CdI2-type silicon(IV) sulfide, at 8 GPa by M06-2X => theoretical lowest direct band-gap energy E_dir 5.195 eV
NbS2H [R3m] by HSE06+D3(BJ) => theoretical lowest direct band-gap energy E_dir 2.615 eV, harmonic average of the effective mass of holes over crystal directions 1.055 m₀
Mg3WN4 [No. 12], biaxially strained by +0.5% in the (001) plane by HSE06 => theoretical lowest direct band-gap energy E_dir 3.775 eV, harmonic average of the effective mass of holes over crystal directions 0.803 m₀, strain-induced change in total energy 0.169 meV per atom, avg. in-plane stress (+ = tension) 0.577 GPa
Pb3Zn3S4Te2 [No. 156] by HSE06 => theoretical lowest direct band-gap energy E_dir 1.185 eV, harmonic average of the effective mass of holes over crystal directions 0.367 m₀
C14H16N2Te6 [No. 2], at 4 GPa by r2SCAN+D3(BJ) (remark: doubtful) => theoretical lowest direct band-gap energy E_dir 0.658 eV
hafnium(IV) oxide [No. 60], -1.5% [001] uniaxial strain by HSE06 => theoretical lowest direct band-gap energy E_dir 6.455 eV, strain-induced change in total energy 2.167 meV per atom, axial stress under uniaxial loading (tensile positive) -3.585 GPa [measured: unstrained HfO2 (monoclinic, P21/c): smallest direct gap 5.61 eV (powder, 300 K, diffuse reflectance)]
ordered In0.25Al0.125Ga0.625P0.75Sb0.25 [No. 6] by HSE06 => theoretical lowest direct band-gap energy E_dir 0.405 eV
Li2RaSiSe4 [No. 121] by sX-LDA => theoretical lowest direct band-gap energy E_dir 2.458 eV, harmonic average of the effective mass of holes over crystal directions 0.737 m₀